{"formula": "hexagonal Ta₂Fe₃Ga", "sg": "#194", "case": "(101̄0) surface plane, thickness t = 12.5 Å", "xc": "hybrid DFT (HSE06)", "density of states within about 0.2 eV of the Fermi level [states/eV per atom]": 0.542, "spin polarisation near the Fermi level [%]": 18.59, "largest spin moment on one atom [μB]": 3.272}
{"formula": "trigonal VSn₂Se₆", "sg": "#162", "case": "two-dimensional (2D) nanosheet, 2-layer slab", "xc": "DFT-PBEsol", "remark": "doubtful: the cells may differ in a second way, such as a distortion that only some of them made, so their differences needn't come from the stated change", "density of states within about 0.2 eV of the Fermi level [states/eV per atom]": 0.274}
{"formula": "rhombohedral La₂NiZnO₆", "sg": "#148", "case": "(112̄0) surface plane, thickness t = 11.0 Å", "xc": "DFT (r2SCAN)", "surface energy [J/m2]": 1.28}
{"formula": "tetragonal Ti₂MnFeRh₂Al₂", "sg": "#115", "case": "neutral point defect Vac_Al, simulation box of 32 atoms", "xc": "DFT-PBEsol", "density of states within about 0.4 eV of the Fermi level [states/eV per atom]": 0.765, "spin polarisation near the Fermi level [%]": -20.10, "net spin moment of the cell [μB]": 5.877, "largest spin moment on one atom [μB]": 2.838}
{"formula": "monoclinic Zr₂Ta₂MoC₅", "sg": "#12", "xc": "MGGAC", "density of states within about 0.4 eV of the Fermi level [states/eV per atom]": 0.267}
{"formula": "monoclinic TaW₅", "sg": "#12", "case": "neutral point defect Vac_W (site 3 of 3), simulation box of 36 atoms", "xc": "hybrid DFT (HSE06)", "density of states within about 0.4 eV of the Fermi level [states/eV per atom]": 0.405}
{"formula": "Ir2RhCo3", "sg": "P3m1", "case": "(11-20) surface, 7.9 Å film", "xc": "DFT-PBEsol", "surface energy [J/m2]": 2.82}
{"formula": "tetragonal K₂HgSnSe₄", "sg": "#121", "case": "point defect Au_Hg, 1 out of 4", "xc": "DFT-PBEsol", "substitution energy [eV]": 1.36}
{"formula": "triclinic BaCrP₂O₇", "sg": "#2", "case": "point defect Au_Cr, 1 out of 4", "xc": "hybrid DFT (HSE06)", "lattice constant a [Å]": 5.439, "lattice constant b [Å]": 7.341, "lattice constant c [Å]": 7.633, "mean distance from the doped site to its 4 nearest neighbours [Å]": 2.391, "change in volume per atom [%]": 0.032}
{"formula": "monoclinic Sr₂Ir₃O₈", "sg": "#12", "case": "point defect S_O (site 3 of 3), 1 out of 16", "xc": "DFT (r2SCAN)", "remark": "doubtful", "density of states within about 0.4 eV of the Fermi level [states/eV per atom]": 0.347}
{"formula": "perovskite ScCrO₃", "lab value": "ordered moment = 2.7 μB (for Cr, at 1.5 K, by neutron diffraction, on a powder)", "xc": "r2SCAN+rVV10", "remark": "not the ground state", "largest spin moment on one atom [μB]": 2.516}
{"formula": "tetragonal U₃Si", "sg": "#140", "case": "(101) surface plane, thickness t = 7.3 Å", "xc": "DFT-PBEsol", "density of states within about 0.2 eV of the Fermi level [states/eV per atom]": 2.873}
{"formula": "LaNiCu11", "sg": "P-1", "case": "neutral Cu vacancy (next to 9 Cu, 2 La and 1 Ni), 26-atom cell, from the pure elements", "xc": "mBEEF", "remark": "doubtful: it includes the strain energy of another functional's geometry", "formation energy [eV]": 1.01}
{"formula": "cubic Sr₃GeO₅", "sg": "#215", "case": "neutral point defect Vac_Sr, 36 atoms per supercell, pure elements as reference", "xc": "hybrid DFT (HSE06)", "formation energy [eV]": 7.28}
{"formula": "InNiSb", "sg": "F-43m", "case": "neutral Sb vacancy, 24-atom cell", "xc": "rVV10", "density of states within about 0.4 eV of the Fermi level [states/eV per atom]": 0.426}
{"formula": "tetragonal MgBeSi₂As₄", "sg": "#82", "xc": "DFT-PBEsol", "elastic constant C44 [GPa]": 49.41, "Poisson's ratio (Hill average)": 0.273, "longitudinal speed of sound in a polycrystal [km/s]": 5.652, "transverse speed of sound in a polycrystal [km/s]": 3.157, "elastic Debye temperature [K]": 378.5}
{"formula": "monoclinic H₃CuZnO₃Cl", "sg": "#11", "case": "neutral point defect Vac_H (site 1 of 2), 36 atoms per supercell, pure elements as reference", "xc": "DFT (r2SCAN)", "formation energy [eV]": 2.07}
{"formula": "orthorhombic AgCu₇", "sg": "#65", "case": "point defect Li_Ag, 1 out of 4", "xc": "hybrid DFT (HSE06)", "density of states within about 0.4 eV of the Fermi level [states/eV per atom]": 0.220}
{"formula": "Mg2Rh", "sg": "I4/mmm", "case": "(110) surface, 4.5 Å film", "xc": "rVV10", "remark": "doubtful: it includes the strain energy of another functional's geometry", "surface energy [J/m2]": 1.35}
{"formula": "tetragonal Y₅Au₄Al", "sg": "#123", "case": "(101) surface plane, thickness t = 3.5 Å", "xc": "DFT (r2SCAN)", "density of states within about 0.2 eV of the Fermi level [states/eV per atom]": 1.244}
{"formula": "tetragonal BaMg₂Sn₂", "sg": "#129", "case": "(100) surface plane, thickness t = 4.9 Å", "xc": "r2SCAN+rVV10", "remark": "doubtful", "density of states within about 0.2 eV of the Fermi level [states/eV per atom]": 0.399}
{"formula": "tetragonal BaSr₂AlO₄F", "sg": "#140", "case": "point defect Zn_Al, 1 out of 4", "xc": "DFT-PBEsol", "calculated widest gap near the Fermi level [eV]": 4.433, "calculated gap between filled and empty levels [eV]": 0.000}
{"formula": "trigonal RuRhCoAl₃", "sg": "#156", "case": "(112̄0) surface plane, thickness t = 8.3 Å", "xc": "DFT (r2SCAN)", "mean distance to the nearest neighbour [Å]": 2.491, "distance between the film's outermost nuclei [Å]": 6.272, "shortest distance between two atoms [Å]": 2.440}
{"formula": "trigonal Zr₃NiCu₂Al₃", "sg": "#157", "case": "neutral point defect Cuᵢ, 27 atoms per supercell, pure elements as reference", "xc": "DFT (r2SCAN)", "formation energy [eV]": 2.74}
{"formula": "Al2Te2ClI", "sg": "Cm", "case": "Ti substituting for Al (next to 1 Cl), 1 in 12", "xc": "r2SCAN+D3(BJ)-ATM", "calculated widest gap near the Fermi level [eV]": 1.047, "calculated gap between filled and empty levels [eV]": 1.047}
{"formula": "orthorhombic CaMgNi₂In₄", "sg": "#38", "case": "point defect Zr_Ca, 1 out of 4", "xc": "DFT (r2SCAN)", "density of states within about 0.4 eV of the Fermi level [states/eV per atom]": 0.425}
{"formula": "tetragonal ordered Sn₀.₂₅Si₀.₂₅Ge₀.₅", "sg": "#115", "case": "neutral point defect Ge_Si, simulation box of 32 atoms", "xc": "r2SCAN50", "calculated widest gap near the Fermi level [eV]": 2.403, "calculated gap between filled and empty levels [eV]": 2.403}
{"formula": "trigonal Hf₃PtAl₃Ge₂", "sg": "#157", "case": "neutral point defect Pt_Hf, 27 atoms per supercell, pure elements as reference", "xc": "SG4", "remark": "doubtful: it includes the strain energy of another functional's geometry", "formation energy [eV]": 0.96}
{"formula": "tetragonal Y₂Ir₃PdGa₄", "sg": "#115", "case": "neutral point defect Vac_Ga (site 1 of 3), simulation box of 30 atoms", "xc": "mBEEF", "density of states within about 0.4 eV of the Fermi level [states/eV per atom]": 0.477}
{"formula": "monoclinic Pb₇Se₆Te", "sg": "#12", "case": "(100) surface plane, thickness t = 13.6 Å", "xc": "r2SCAN+SOC", "remark": "doubtful: it includes the strain energy of another functional's geometry", "surface energy [J/m2]": 0.26}
{"formula": "Co5NiS8", "sg": "I-4m2", "case": "neutral Co vacancy (6-fold site), 28-atom cell, from the pure elements", "xc": "DFT-PBEsol", "formation energy [eV]": 2.56}
{"formula": "tetragonal BaRhPtIn₂", "sg": "#129", "case": "(100) surface plane, thickness t = 7.0 Å", "xc": "optB88-vdW", "density of states within about 0.2 eV of the Fermi level [states/eV per atom]": 0.505}